DFT results

With r2SCAN+U, we obtain for CrInO₃ [R3c, no. 161] a calculated minimum direct band gap of 2.60 eV. With DFT-r2SCAN, we obtain for rock-salt YSe [Fm-3m] a lowest plasma energy ħω_p over all polarisations of 6.46 eV and a fraction of incident solar radiation absorbed by a flat surface of 28 %. Calculations on Cs₂F₆LiTb [Fm-3m, no. 225] with DFT-r2SCAN yield a heat of formation of -3.59 eV/atom. With DFT-HSE06, we obtain for GePbS₄Sn₂ [R3m, no. 160] a calculated band gap of 0.55 eV. Calculations on Ag₂InTaTe₄ [I-42m, no. 121] with DFT-HSE06 yield a calculated band gap of 0.09 eV. Calculations on Li2PdPt [R-3m] with r2SCAN, for the best-conducting or the mean polarisation yield a lowest plasmon resonance energy (max-conductivity or avg. polarization) of 9.78 eV. With DFT-r2SCAN, we obtain for LiRuGa2 [P4/mmm] a volumetric mass density of 7.53 g/cm^3, a decomposition energy ΔE_d (compound minus competing phases) of -16 meV per atom, a cohesive energy (E_coh) of 3.79 eV/atom and a DOS at E_F of 0.19 per eV per atom. Calculations on α″-Fe₈N with DFT-r2SCAN yield a spin polarisation P of the electric current of -20 %, a smallest principal plasma frequency of 2.74 eV, a largest plasma energy ħω_p along any direction of 2.96 eV, an electron mean free path–resistivity product λρ_0 of 21.7 10⁻¹⁶ Ω m², a ρλ figure of merit along the optimum axis of 21.5 10⁻¹⁶ Ω m² and a highest ρλ among the transport axes of 22.2 10⁻¹⁶ Ω m². With DFT-r2SCAN, we obtain for PRhS [Pca2₁, no. 29] a cell volume per atom of 15.2 Å^3/atom. With r2SCAN+rVV10, we obtain for zinc-blende GaSb [F-43m] (remark: without LO-TO splitting) a highest Γ-point phonon frequency of 227 cm⁻¹. In experiments on it, the highest zone-centre phonon is 226 cm⁻¹ (by Raman scattering, on a bulk sample). With DFT-r2SCAN, we obtain for F₆Rb₂Sn [P-3m1, no. 164] a clamped-ion dielectric permittivity ε(∞) of 2.10, a lowest zone-center optical phonon frequency of 66 cm⁻¹ and a highest Γ-point phonon frequency including LO–TO splitting of 589 cm⁻¹. Calculations on CoMnO₂ [P3m1, no. 156] with r2SCAN+U yield a volumetric mass density of 4.81 g/cm^3 and a decomposition energy ΔE_d (compound minus competing phases) of 18 meV per atom.